orthorhombic perovskite LaVO3: calculated and measured properties

Volume: calculated: r²SCAN+rVV10 11.92 Å³/atom; DFT (PBEsol) 11.74 Å³/atom; HSE06 hybrid DFT 12.04 Å³/atom; r2SCAN meta-GGA 12.03 Å³/atom; CHGNet 0.3.0 (machine-learned potential) 12.67 Å³/atom; r²SCAN+U+rVV10 12.03 Å³/atom; DFT (PBE) 12.13 Å³/atom; SevenNet-0 (machine-learned potential) 12.68 Å³/atom; r²SCAN+U 12.14 Å³/atom | lab: 12.11 Å³/atom (diffraction); 12.08 Å³/atom (diffraction)